GGA-PBE predicts that Ag1 Cu2 Sb1 in P3m1 has a formation energy per atom of 0.14 eV per atom.
In the lab, NaCl (Fm-3m) at ambient pressure shows a volume of 21.99 Å³/atom (293 K, diffraction). GGA-PBE gives halite (NaCl) (at p = 2 GPa) a mean atomic volume of 21.6 Å3/atom.
GGA-PBE gives F1 H6 Na1 O6 Te1 in R3 (under uniaxial strain of -1.6% in the [0001] direction) a mean atomic volume of 9.7 Å3/atom.
GGA-PBEsol predicts that L12-ordered Cu₃Ag ((001) biaxial strain, ε = -2%) has a lowest zone-center optical phonon frequency (negative if imaginary) of 125.3 1/cm.
LDA (VWN) predicts that Al1 Ni2 Si1 in P4/mmm (constrained to the Ni₂GaAl lattice) has a magnetic moment of 0.00 μB per atom.
Experimentally, TiO2 (Pbcn) has a = 4.531, b = 5.501, c = 4.906 Å (powder, on the paper's own axes) and a density of 4350 kg/m³, or 4.35 g/cm³ (α-PbO2 type, theoretical density from unit cell). GGA-PBEsol gives alpha-PbO2-type TiO₂ a lattice parameter a of 4.541 Å, a b lattice parameter of 5.498 Å, a c-axis length of 4.886 Å, a mass density of 4.349 g/cc and an average distance from each atom to its closest neighbor of 1.871 Å.
As measured, unstrained SiC (6H, P63mc) has an electron mass of 0.61 m_e. GLLB-SC predicts that 6H-SiC in P6₃mc ((0001) biaxial strain, ε = +2%) has a conduction-band effective mass of 0.47 m₀.
GW (G₀W₀@PBE) gives HfSSe in P21/m (-0.8% uniaxial strain along [001]) a calculated minimum vertical band gap of 1.423 eV.
GGA-PBEsol predicts that ordered LaTa₀.₅Nb₀.₅O₄ in P2 has a conduction-band effective mass of 2.26 m₀.
SevenNet-0 (machine-learned potential) predicts that Pb4C3Ge in P-4m2 (+2% biaxial strain in the (001) plane) (remark: doubtful: it relaxed to a cell whose proportions differ from the given one's by over 8%) has an elastic strain energy of 2.958 meV per atom and an avg. in-plane stress (+ = tension) of 1.059 GPa.
CHGNet 0.3.0 (machine-learned potential) gives As1 Cd2 Cl1 in P3m1 ((0001) biaxial strain, ε = -1.2%) a mean atomic volume of 31.2 Å3/atom.
GGA-PBEsol predicts that Mg1 O3 Zn2 in Imm2 has a mean atomic volume of 11.8 Å3/atom.
As measured, NaTaO3 (perovskite type, Pnma) has a density of 7.119 g/cm³ (X-ray cell volume). GGA-PBEsol gives NaTaO3 in R3c a lattice parameter a of 5.500 Å, a c-axis length of 13.61 Å, a mass density of 7.039 g/cc and an average distance from each atom to its closest neighbor of 2.052 Å.
PBE+D3(BJ) predicts that I7 Se1 Ta3 in P6₃mc has a calculated minimum vertical band gap of 0.598 eV.
PBE+D3(BJ) gives ordered Ge₀.₅Si₀.₅O₂ in P2₁ a hole effective mass (harmonic mean over directions) of 2.304 m₀.
In experiments on unstrained KF (Fm-3m), the band gap is 10.5 eV. PBEsol+D3(BJ) predicts that carobbiite (KF) ((001) biaxial strain, ε = +2.4%) has a calculated minimum vertical band gap of 6.138 eV.
HSE06@PBE gives ordered Si₀.₅Ge₂.₅N₄ in Cc a calculated energy gap of 4.21 eV.
r²SCAN gives GaAl3O6 in R3 a lowest zone-center optical phonon frequency (negative if imaginary) of 221.6 1/cm.
Experimentally, unstrained IrO2 (rutile, P42/mnm) has a highest zone-centre phonon of 752 cm⁻¹ (A1g, highest of Raman-active modes only, Raman scattering). GGA-PBEsol gives rutile IrO₂ (under uniaxial strain of -1% in the [110] direction) (remark: without LO-TO splitting) a maximum zone-center phonon frequency (no LO-TO splitting) of 774 1/cm.
r²SCAN gives ordered Hf₀.₂₅Zr₀.₂₅Ti₀.₅O₂ in C222 ((100) biaxial strain, ε = -1%) a d_max from Zr to its first coordination shell of 2.157 Å and a relative change in the (100) interplanar spacing of 1.169 %.
GGA-PBEsol gives Al1 Co1 O3 in R3̄ (at p = 3 GPa) a lowest zone-center optical phonon frequency (negative if imaginary) of 311.3 1/cm.
GGA-PBE predicts that Ca2 O6 Pb1 Sn1 in Pmm2 has a mean atomic volume of 15.7 Å3/atom.
WC predicts that Hf3SiNb2N6 in P-3m1 has a DOS near E_F (about ±0.4 eV) of 0.323 states/eV per atom.
rev-vdW-DF2 predicts that ordered InTe₀.₅Se₀.₅ in P6̄m2 ((0001) biaxial strain, ε = +3%) has an elastic strain energy of 10.82 meV per atom and an avg. in-plane stress (+ = tension) of 1.672 GPa.
MACE-MPA-0 (machine-learned potential) gives NbMoV2O8 in Pmmm a mean atomic volume of 11.5 Å3/atom.
HSE06@PBE predicts that C1 Na1 O3 Rb1 in P3m1 has a calculated energy gap of 4.72 eV.
PBEsol+D3 predicts that Al1 As3 Ga1 In1 in Cm (under uniaxial strain of +0.5% in the [001] direction) has a calculated minimum vertical band gap of 0.649 eV.
GGA-PBE predicts that Se1 Te2 Zn3 in P3m1 has a mass density of 5.337 g/cc, an average distance from each atom to its closest neighbor of 2.577 Å, a lattice parameter a of 4.272 Å, a c-axis length of 10.44 Å and a mean Zn-site bond distance (CN = 4) of 2.615 Å.
DFT-LDA gives Si6 Ta2 W1 in C222 a DOS near E_F (about ±0.2 eV) of 0.294 states/eV per atom.
When unstrained Pt1 S2 (P-3m1) is measured, the volume is 18.26 Å³/atom (diffraction). MACE-MPA-0+D3(BJ) (machine-learned potential) predicts that Pt1 S2 in P3̄m1 (under uniaxial strain of +1% in the [11̄00] direction) (remark: doubtful: it relaxed to a cell whose proportions differ from the given one's by over 8%) has a mean atomic volume of 18.3 Å3/atom.
revPBE+D3(BJ) predicts that LuGaSn in Imma has a calculated energy gap of 0.00 eV.
PET-MAD-S 1.6 (machine-learned potential) predicts that ordered Sn₀.₂Ge₀.₁Si₀.₇ in Imm2 ([001]–[100] shear strain: +4.5%) has an elastic strain energy of 7.492 meV per atom and a shear stress τ of 2.369 GPa.